Calculated properties

Task: estimate the HSE result for the (110) surface of ThPdSn (F-43m) (9.5 Å film).
Answer: computed band gap 0.4 eV

When bulk Hf3S5Se (alloy, P-3m1) is measured, the band gap is 1.73 eV (300 K, optical absorption edge).
Task: estimate the HSE06@PBE result for a 2D form of Hf3S5Se (R3) (2-layer).
Answer: computed band gap 2.0 eV